First-principles data

| Formula | Symmetry | Case | Method | Remark | Highest optical phonon frequency at Γ [cm^-1] | observed |
|---|---|---|---|---|---|---|
| TaCuGaAl intermetallic | Pmmm | - | PET-MAD-S 1.6 (machine-learned potential) | without LO-TO splitting | 347 | - |
| VSi2 | Fddd | -1.5% biaxial strain in the (100) plane | r2SCAN meta-GGA | without LO-TO splitting | 505 | - |
| KAg2SbSe4 | I-42m | +0.5% (100) biaxial strain | GGA-PBEsol | without LO-TO splitting | 239 | - |
| La3AuS6 | P-1 | -3.6% biaxial strain in the (001) plane, other dimensions held | GGA-PBEsol | without LO-TO splitting | 378 | - |
| EuAgSeF | P4/nmm | +3% uniaxial strain along [110] | HSE06 hybrid DFT | without LO-TO splitting | 273 | - |
| strontium hafnium oxide SrHfO3 | Cmcm | - | HSE06 hybrid DFT | without LO-TO splitting | 743 | - |
| yttrium gallium hydride YGaH6 | R-3m | -1% (0001) biaxial strain | PET-OMAD-S (machine-learned potential) | without LO-TO splitting | 1559 | - |
| strontium ruthenium oxide SrRu2O6 | P-31m | -1.5% (0001) biaxial strain | GGA-PBEsol | without LO-TO splitting | 644 | unstrained SrRu2O6 (layered hexagonal, Ru honeycomb, P-31m): highest zone-centre phonon = 632.5 cm⁻¹ (powder, 300 K, polarized Raman) |